Benchmark for Cs2PuCl6 (P-3m1)

Volume. Experiment gives 32.26 Å³/atom (diffraction). Calculations give 35.23 Å³/atom with PET-OMat-S (machine-learned potential), 31.42 Å³/atom with r2SCAN+rVV10, 31.51 Å³/atom with GGA-PBEsol, 33.13 Å³/atom with r²SCAN, 33.07 Å³/atom with r2SCAN+U, 33.48 Å³/atom with HISS and 34.42 Å³/atom with HSE.

Lattice constant a. Measurements give 7.44 Å (J1_13 type). Calculations give 7.371 Å with GGA-PBEsol.

Formation energy. Experiment gives -1950 kJ/mol, or -2.25 eV/atom (formation enthalpy, 298 K, solution calorimetry in aqueous acid), -1982 kJ/mol, or -2.2824 eV/atom (formation enthalpy, single crystal, 298.15 K) and -1982 kJ/mol, or -2.282 eV/atom (formation enthalpy, 298.15 K, selected value of the NEA critical review). Calculations give -2.011 eV/atom with GGA-PBEsol, -2.355 eV/atom with r2SCAN+rVV10, -2.148 eV/atom with PET-OMat-S (machine-learned potential), -2.258 eV/atom with r2SCAN+U and -2.296 eV/atom with r²SCAN.

Lattice constant c. Measurements give 6.04 Å (J1_13 type) and 6.03 Å (K2GeF6 type, powder). Calculations give 6.029 Å with GGA-PBEsol.